HfZrSi (space group P6_3/mmc) | r2SCAN+rVV10 | E_form -0.60 eV per atom
Sr2ScRuO6 (space group Fm-3m), at the lattice parameters of Ba2ScRuO6 | HSE06 | lowest zone-centre optic mode frequency (negative when imaginary) -107.0 cm-1
RbCeS2 (space group R-3m), +2.4% uniaxial strain along [1-100] | HSE06 | cell volume per atom 30.4 A^3/atom [measured: unstrained RbCeS2 (R-3m): volume = 29.77 Å³/atom (293 K, diffraction)]
SrYAuSe3 (space group Cmcm) | r2SCAN-L | average electron effective mass 0.24 m_e
Y6WO12 (space group R-3), uniaxially strained by -2.4% along [0001] | PET-MAD-S 1.6 (machine-learned potential) | lowest zone-centre optic mode frequency (negative when imaginary) 109.0 cm-1
BaLaPd2P2 (space group P-3m1), under an applied pressure of 6 GPa | r²SCAN | volume change -5.956 %
NaH3N3C3O3Cl (space group R3m), -0.75% (0001) biaxial strain | evGW@r2SCAN | computed smallest direct gap 9.591 eV
La2SeSO6Cl2 (space group Pm) | r2SCAN+D3(BJ)-ATM (remark: doubtful) | harmonic mean of the directional hole effective masses 7.082 m_e
A15 V3Sn (space group Pm-3n) | AM05 | E_form -0.12 eV per atom [measured: formation enthalpy = -66.9 kJ/mol (cubic, 298 K)]
TiNbP2 (space group R3m), at the lattice parameters of ScNbP2 | SCAN | N(E) within ~0.2 eV of EF 0.737 states/eV per atom | average Fermi velocity 3.181 10⁵ m/s
ScAl3N4 (space group P3m1), -1% biaxial strain in the (0001) plane | GLLB-SC | computed Eg 5.23 eV
In4Al2AsPSb4 (space group C2), under an applied pressure of 2 GPa | PBEsol (remark: without LO-TO splitting) | maximum zone-center phonon frequency (no LO-TO splitting) 360 cm-1
ordered Mg0.5Zn0.5Se (space group R3m) | HSE06 | computed smallest direct gap 2.753 eV
Al4N2PAs (space group Pmm2) | TM | cell volume per atom 15.0 A^3/atom
VReP2 (space group P-3m1) | HSE06 | cell volume per atom 13.2 A^3/atom
ZnSnSSe (space group R-3m) | PBEsol (remark: without LO-TO splitting) | maximum zone-center phonon frequency (no LO-TO splitting) 246 cm-1
BeZn2CdS4 (space group P-42m) | PBEsol | static dielectric constant κ 9.0
HfNbN2 (space group P6_3/mmc), at the lattice parameters of HfZrN2 | LDA+SOC | computed Eg 0.00 eV
K4BeP2 (space group R-3m) | PBEsol (remark: doubtful) | mean electronic dielectric constant ε∞ 4.411 | directionally averaged long-wavelength refractive index 2.100
RbBH4 (space group F-43m), on the lattice of CsBH4 | DSH | computed Eg 9.69 eV
Ba2MgS3 (space group Immm) | HSE06 | computed Eg 3.07 eV
3R-AgGaO2 | PBEsol | median energy of optical transitions 4.863 eV
ordered CdS0.6Se0.2Te0.2 (space group R3m) | PBEsol | E_form -0.55 eV per atom
BaSnSSe (space group Pmm2), at the lattice parameters of SrSnSSe | HSE06 | computed Eg 0.44 eV